DFT-LDA run on thiourea (CH4N2S) [Pnma] finished: calculated band-gap energy = 2.95 eV
rev-vdW-DF2 run on Nb2GeSe2 [R-3m], -3.6% uniaxial strain along [1-100] finished: average DOS within approximately ±0.2 eV of the Fermi level = 0.681 states/eV per atom, strain energy per atom = 8.191 meV per atom, uniaxial normal stress (compression negative) = -3.180 GPa
r2SCAN meta-GGA run on WPt2Al4 [R-3m] finished: formation energy per atom = -0.65 eV per atom
r2SCAN-L run on ordered Ge0.5Si3.5C [Cm] (remark: doubtful: the gap is so narrow that the bands may be crossed or inverted) finished: calculated smallest valence-to-conduction band gap at the same k-point = 0.362 eV
SevenNet-0 (machine-learned potential) run on CaReF6 [R-3m] finished: lowest ω_opt(Γ) (< 0 if imaginary) = -70.80 cm-1
HSE12s run on C10O10Mn2 [C2/c] finished: calculated band-gap energy = 3.81 eV
GGA-PBEsol run on intermetallic Cu4Sn [R-3m] finished: V/N = 14.3 Å³ per atom
mBJ run on Nb2SbO7F [Cmmm], -1.5% biaxial strain in the (001) plane finished: calculated smallest valence-to-conduction band gap at the same k-point = 3.442 eV
rMS-RPBEl run on intermetallic MoNi2Cu [P4/mmm] (remark: doubtful: it includes the strain energy of another functional's geometry) finished: formation energy per atom = 0.01 eV per atom
TPSS run on FeB [Cmcm] (remark: doubtful) finished: V/N = 7.9 Å³ per atom [lab value: FeB (Pnma): volume 8.23 Å³/atom (300 K, diffraction)]
vdW-DF3-opt2 run on C6F8O4 [P-1], at 6 GPa finished: calculated band-gap energy = 2.94 eV
r2SCAN meta-GGA run on ruthenium nickel silicide Ru5NiSi6 [C2/m] finished: average DOS within approximately ±0.4 eV of the Fermi level = 0.414 states/eV per atom
HISS+SOC run on Zr3TiC2Ga2 [P3m1], on the lattice of Zr3TiC2Sn2 finished: calculated band-gap energy = 0.00 eV
OFR2 run on intermetallic Nb8Au [I4/mmm], +2% biaxial strain in the (001) plane, other dimensions held finished: average DOS within approximately ±0.2 eV of the Fermi level = 0.952 states/eV per atom
r2SCAN meta-GGA run on calcium zinc silicide CaZnSi [P63/mmc], -2.25% biaxial strain in the (0001) plane, other dimensions held finished: average DOS within approximately ±0.2 eV of the Fermi level = 0.241 states/eV per atom, strain energy per atom = 14.53 meV per atom, average in-plane stress (σxx + σyy)/2 (tensile > 0) = -4.878 GPa
HSE06 hybrid DFT run on Zr4N2O5 [I4cm] finished: formation energy per atom = -3.00 eV per atom
DFT-LDA run on intermetallic HfTaAl [P63/mmc] finished: formation energy per atom = -0.25 eV per atom
DFT-LDA run on Ag2Te2Se [C2/m] finished: average DOS within approximately ±0.2 eV of the Fermi level = 0.549 states/eV per atom
rMS-RPBEl run on intermetallic Zr5WZn2 [I4/mmm] finished: average DOS within approximately ±0.2 eV of the Fermi level = 1.091 states/eV per atom
r2SCAN meta-GGA run on MgLi2SiS4 [I-4] finished: calculated band-gap energy = 3.88 eV
GGA-PBEsol run on PuI3, sheet finished: lowest ω_opt(Γ) (< 0 if imaginary) = 35.91 cm-1
GGA-PBEsol run on Al4NiPtAgRu [Pmmm] finished: bulk modulus B0 = 175 GPa
EAM (force field) run on intermetallic TiAu4 [I4/m], -2% biaxial strain in the (001) plane finished: strain energy per atom = 3.427 meV per atom, average in-plane stress (σxx + σyy)/2 (tensile > 0) = -1.717 GPa
MACE-MPA-0 (machine-learned potential) run on AlInB2Sb4 [I-42m] (remark: doubtful: it relaxed to a cell whose proportions differ from the given one's by over 8%) finished: bulk modulus B0 = 62 GPa
r2SCAN meta-GGA run on intermetallic MoRu3Ni2 [Amm2] finished: lattice parameter along the a axis = 4.243 Å, b-axis length = 2.679 Å, length of lattice vector c = 13.67 Å, density = 11.04 g/cm^3, average nearest-neighbor distance = 2.588 Å, shortest Mo–X distance (X in the first shell) = 2.562 Å
r2SCAN meta-GGA run on CdIn2Se4 [P-42m] finished: C33 = 44.50 GPa, C44 = 22.52 GPa, Hill-averaged Poisson ratio = 0.290, vL (polycrystal) = 3.271 km s⁻¹, vt (polycrystal) = 1.778 km s⁻¹, elastic Debye temperature θD = 191.9 K
r2SCAN meta-GGA run on VK2FCl4 [P4/mmm] finished: V/N = 25.5 Å³ per atom
MN15 run on lead tin sulfide Pb3SnS4 [Pm-3m] finished: V/N = 26.1 Å³ per atom
SOGGA run on intermetallic FeIr2Zn [P4/mmm] (remark: not the ground state) finished: average DOS within approximately ±0.2 eV of the Fermi level = 0.867 states/eV per atom, mean magnitude of the group velocity on the Fermi surface = 3.919 10⁵ m/s, spin polarization near EF = 17.89 %, Voigt–Reuss–Hill shear modulus = 116.6 GPa, Hill-averaged Young's modulus = 303.5 GPa, C11 = 448.6 GPa
r2SCAN meta-GGA run on Ge5Si4C [Imm2] finished: average DOS within approximately ±0.2 eV of the Fermi level = 0.058 states/eV per atom
r2SCAN meta-GGA run on nickel trialuminide [Pmmm], -2.4% biaxial strain in the (010) plane, other dimensions held finished: average DOS within approximately ±0.2 eV of the Fermi level = 0.381 states/eV per atom, mean magnitude of the group velocity on the Fermi surface = 7.493 10⁵ m/s, strain energy per atom = 15.45 meV per atom, average in-plane stress (σxx + σyy)/2 (tensile > 0) = -7.814 GPa
PET-OMat-S (machine-learned potential) run on InGa3As2Bi2 [Pmm2] finished: formation energy per atom = -0.08 eV per atom